Simulation summary

[r²SCAN0] tetragonal CsPb2Br5, geometry from r2SCAN plus rVV10 nonlocal correlation: calculated direct gap E_g^dir = 5.08 eV
[HSEsol] sodium peroxide (P-62m, #189): cell volume per atom = 12 Å³/atom [experimental value: volume = 12.48 Å³/atom (diffraction)]
[HSE06 with spin-orbit coupling] monoclinic lanthanum dititanate, at the r²SCAN equilibrium geometry: calculated energy gap = 4.5 eV [experimental value: band gap = 3.8 eV (monoclinic perovskite)]
[RPBE] Ni2MnIn (Fm-3m): ΔH_f = -0.1 eV atom⁻¹ [experimental value: formation enthalpy = -98 kJ/mol (give or take 0.021, by direct reaction calorimetry)]
[HSE06+D3] chalcopyrite copper iron sulfide (remark: D3 may have made this false; the highest of several in any direction): longitudinal optical phonon frequency at the Γ point = 415 cm^-1
[RPBE] NaCl-type strontium sulfide: high-frequency dielectric constant = 4.46 [experimental value: electronic permittivity = 4.4 (rock-salt)]
[PBE0] monoclinic molybdenum dioxide: cell volume per atom = 11 Å³/atom [experimental value: volume = 10.96 Å³/atom (diffraction)]
[vdW-DF-cx] carlinite (thallium(I) sulfide): cell volume per atom = 28 Å³/atom [experimental value: volume = 28.91 Å³/atom (diffraction)]
[MACE-MPA-0 (a learned potential that was trained on PBE), at its own relaxed structure and not DFT's] niobium pentafluoride (C2/m, #12): ΔH_f = -3.0 eV atom⁻¹ [experimental value: formation enthalpy = -1813.8 kJ/mol (298 K)]
[B3LYP] neodymium scandate (Pnma, #62) (remark: 4f levels left out): calculated energy gap = 6.4 eV [experimental value: NdScO3 (Pnma): optical gap = 5.52 eV (extrapolated as a direct edge, at an unstated temperature, by spectroscopic ellipsometry, on a film)]
[DFT (r2SCAN)] tetragonal lead titanate: binding energy per atom relative to free atoms = 5.75 eV atom⁻¹
[PBE+U] alpha-manganese sulfide (remark: in its own antiferromagnetic order): magnetization M = 0.0 μB per atom